crystal; space group; case; theory; remark; result; measured
CaTh(PO4)2; I-4m2; -; HSE06; -; calculated smallest valence-to-conduction band separation at the same k-point 7.35 eV; -
LiBaGa2AlN4; I4/m; -; an estimate of Ce³⁺'s light (r²SCAN+U ΔSCF and a learned potential's force constants); -; "estimated Stokes shift for trivalent cerium 0.11 eV; estimated spectral width of each of the two luminescence bands of trivalent cerium at room temperature 138 meV"; -
(100) Ni2SiAs surface; P21/c; slab: large; r²SCAN; -; "DFT-r2SCAN adsorption energy of atomic hydrogen 0.06 eV; DFT-r2SCAN adsorption energy of atomic oxygen 0.96 eV; difference in adsorption energies (H minus O) at the r²SCAN level -0.91 eV"; -
Be2SiCN4; I-4; -; HSE06; -; calculated band gap 4.95 eV; -
RbZrTi4NbSi10As2; Imm2; compare: mixture; BEEF-vdW against the same mixture relaxed again; -; formation energy from competing phases (BEEF-vdW) 41 meV atom⁻¹; -
La4Si2PO8Cl; P21/m; -; r²SCAN+rVV10; -; calculated band gap 2.43 eV; -
(101) TaSiAs surface; Pnma; -; r²SCAN; -; WF 4.39 eV; -
praseodymium titanium oxide (Pr2Ti3O9); P-3c1; ion: Cu, by: interstitial, directions: 1; r²SCAN (on a learned potential's structures, which DFT didn't relax again where its forces were small, with any size correction from that potential's own relaxations); -; interstitial Cu migration barrier along the lowest-energy path 4.16 eV; -
LiFe2InGa2O8; P2/m; -; r²SCAN+U; -; "maximum on-site magnetic moment 3.70 μ_B; saturation magnetization 0.00 T; magnetic energy difference ΔE = E_other − EFM (lowest-energy other order) -96.6 meV per magnetic atom"; -
LiIrIn2; Fm-3m; (111) surface; r²SCAN+rVV10; -; WF 3.65 eV; -
LiSbO3; Pnna; -; DD-r²SCANH with spin-orbit coupling; -; DD-r2SCANH minimum direct gap minus fundamental gap 0.00 eV; -
Sr2PtGeO6; R-3; -; r²SCAN; -; ΔEf -2.03 eV atom⁻¹; -
tungsten rhenium nitride (W9Re2N18); P-62m; -; r²SCAN; -; ΔEf -0.35 eV atom⁻¹; -
Pb2P2S6; P21/c; -; the study of doping limits (r²SCAN, against HSE06's band edges); -; CBM energy minus n-type Fermi-level pinning energy 0.79 eV; -
Sc3AlO6; R3; (0001) surface; r²SCAN; -; surface formation energy 1.59 J/m^2; -
iron manganese silicide (Fe2MnSi); Ama2; -; r²SCAN; -; magnetic moment per atom 1.86 μB/atom; Fe2MnSi (L21, Fm-3m): saturation moment per atom 0.44 μB (spontaneous magnetisation at 4.2 or 5 K)
half-Heusler ScRhTe; -; -; r²SCAN; -; "modulus of rigidity 52 GPa; Young's modulus of elasticity 137 GPa"; -
GdO; P63/mmc; -; r²SCAN+rVV10; -; ΔEf -3.13 eV atom⁻¹; -
magnesium cadmium telluride (MgCdTe2); P2/m; -; r²SCAN; -; magnetic moment per atom 0.00 μB/atom; -
(130) C49 TiSi2 surface; -; -; r²SCAN; -; WF 4.35 eV; TiSi2 (Fddd): work function 3.95 eV
titanium iron tin silicide (Ti2Fe4SnSi); P4/mmm; -; r²SCAN; -; magnetic moment per atom 0.00 μB/atom; -
calcium titanium technetium oxide (Ca8Ti7TcO24); P-1; -; r²SCAN; -; magnetic moment per atom 0.00 μB/atom; -
rubidium niobium selenide (RbNbSe2); P63/mmc; -; G0W0 from r²SCAN (with r²SCAN's spin-orbit coupling added); -; "calculated Eg^dir (G0W0+SOC) 1.26 eV; calculated G0W0+SOC direct–fundamental gap difference 0.23 eV"; -
Ba3ScPt2Zn2O3; P4/mmm; -; r²SCAN; with spin-orbit coupling; energy relative to competing phases 75 meV atom⁻¹; -